## Nb3W2Mo4 (P-3m1)
Eliashberg theory (on r2SCAN's linear response, with PBEsol's spin-orbit correction) results
linear specific heat coefficient γ_el (r2SCAN, incl. any SOC correction): 11.74 mJ/(mol K²)
anisotropic Eliashberg Tc with the r2SCAN functional (incl. SOC correction, if any): 0.0 K
electron-phonon interaction constant λ: 0.24
superconducting transition temperature from isotropic Eliashberg theory: 0.0 K
λ⟨ω²⟩ (r2SCAN, with any SOC correction): 134 meV²
r2SCAN logarithmically averaged phonon energy ħω_log, with the spin-orbit coupling correction if any: 21.4 meV

## Ba2As (I4/mmm)
HSE06, intrinsic part, bands filled at 300 K results
remark: without its moments
HSE06 SHC: 16 ħ/e S/cm

## GaCdCuS3 (C2221)
HSE06 results
ion-clamped dielectric constant: 5.89
lowest optical phonon frequency at Γ: 60 cm-1
highest Γ-point phonon frequency including LO–TO splitting: 372 cm-1

## Sc2Nb (C2/m)
r2SCAN results
B_0: 81 GPa

## TaScCa2O6 (P21/c)
r2SCANh, of the electrons alone, at long wavelengths results
n_max − n_min: 0.016
optical refractive index: 2.022

## HgBeSi2As4 (I-4), (1 0 0) slab
r2SCAN results
specific surface energy: 0.6 J m-2

## Ba2Fe2OS2F2 (I4/mmm)
r2SCAN results
cell volume per atom: 18 Å³ per atom
expt.: volume 18.03 Å³/atom (diffraction)

## LiSi2N3 (Cmc21), temperature: 300
Boltzmann equation in the hybrid HSE06 results
HSE06-BTE ⟨κ_l⟩ at room temperature: 61.63 W/(m K)
lattice thermal conductivity along the least conductive direction at room temperature (BTE, HSE06): 50.15 W/(m K)
HSE06 Boltzmann-transport lattice thermal conductivity anisotropy (highest/lowest direction) at room temperature: 1.37
HSE06-BTE average phonon linewidth normalized by frequency at room temperature: 0.39 %
proportion of lattice thermal conductivity due to interband phonon tunnelling at room temperature (Boltzmann transport, HSE06): 0.57 %

## V16Bi3O32 (P1)
r2SCAN+U results
density: 5.57 g/cm3
formation energy with respect to competing phases: 13 meV atom⁻¹

## SrMg2Au (Cmcm)
r2SCAN results
magnetization M: 0.0 μB per atom

## InPt5P (P4/mmm)
r2SCAN, for the best-conducting or the mean polarisation results
remark: above a zero of ε1 at 0.52 eV that is too damped to count
energy ħω_pl of the lowest plasma resonance (highest-conductivity or mean polarisation): 17.41 eV

## zinc-blende ZnS
perturbation theory (r2SCAN) results
ε_∞ (AMSET input): 5.4

## LaCoN3 (C2/m), temperature: 900, carriers: electrons, doping: 19
r2SCAN results
P-wave modulus M as provided to AMSET: 111 GPa

## GaNiTb (Pnma)
r2SCAN results
spread of SC gap Δ(k) over the FS, r2SCAN: 45 %
intrinsic coherence length ξ_0 from r²SCAN: 237 nm
λ_L (clean limit, r2SCAN): 72 nm
λ⟨ω²⟩ (r2SCAN): 95 meV²
electron-phonon-coupling-weighted log-average phonon energy: 9.6 meV

## GaY4S3 (I4/mmm)
linear response in r2SCAN results
electron-phonon interaction constant λ: 0.21

## Ga2AlN3 (Imm2)
r2SCAN+rVV10 results
formation energy from the elements: -1.0 eV/atom

## Pr3O4Br (Cmcm)
r2SCAN results
remark: 4f moments left out
magnetization M: 0.0 μB per atom

## K2SnS3 (P-1)
r2SCAN results
κ_lat along the a axis at room temperature from the phonon Boltzmann equation in r2SCAN: 0.49 W/(m K)
component of the lattice thermal conductivity tensor along b at room temperature (DFT-r2SCAN, BTE): 0.60 W/(m K)
lattice contribution to the c-axis thermal conductivity at room temperature from Boltzmann transport theory at the r2SCAN level: 0.71 W/(m K)
Λ_50 at room temperature (phonon BTE, r2SCAN): 6.8 nm
average lattice thermal conductivity κ_L at room temperature without isotope scattering (Boltzmann transport equation, r2SCAN): 0.62 W/(m K)
four-phonon scattering fraction for heat-carrying modes at room temperature from the Boltzmann transport equation with r2SCAN: 17.0 %

## Ta2W (I4/mmm)
r2SCAN results
G-modulus: 62 GPa
Young's modulus of elasticity: 172 GPa

## W2Ba3O9 (R-3c)
r2SCANh, of the electrons alone, at long wavelengths results
n_max − n_min: 0.031
optical refractive index: 1.943

## InZn2PN4 (Pmn21), temperature: 300, mass of: In, mass: 65.4
Boltzmann equation in r2SCAN, with In's mass set to 65.4 results
share of κ_lat due to interband phonon tunnelling at room temperature (r2SCAN, Boltzmann equation, mass substitution on one element): 0.56 %
four-phonon scattering fraction for heat-carrying modes at room temperature from the Boltzmann transport equation with r2SCAN and an altered atomic mass for one element: 3.6 %
phonon mean free path at 50% cumulative lattice thermal conductivity at room temperature (BTE, r2SCAN, one element's mass changed): 276.2 nm
lattice thermal conductivity along the a axis at room temperature from the Boltzmann transport equation in r2SCAN with the atomic mass of one element changed: 31.62 W/(m K)
phonon thermal conductivity along the b axis at room temperature from r²SCAN Boltzmann transport calculations with the mass of one atomic species modified: 26.04 W/(m K)
κ_L along c at room temperature (r2SCAN BTE, mass of one atomic species changed): 33.48 W/(m K)

## ZnBeSi2P4 (I-4)
TASK results
calculated direct–fundamental bandgap difference (TASK): 0.03 eV

## MoTi4N4 (I4/m)
phonons alone in r2SCAN, at 300 K results
r2SCAN electron mean free path at room temperature, including any spin-orbit correction: 5.9 nm
intrinsic (phonon-limited) resistivity ρ_e-ph at room temperature (r²SCAN plus SOC correction, if any): 31.77 μΩ cm

## In3O6B (Cm)
an optimally tuned hybrid (PBE-based, with a spin-orbit correction) results
calculated optimally tuned hybrid-functional separation between the lowest direct gap and the fundamental gap: 0.10 eV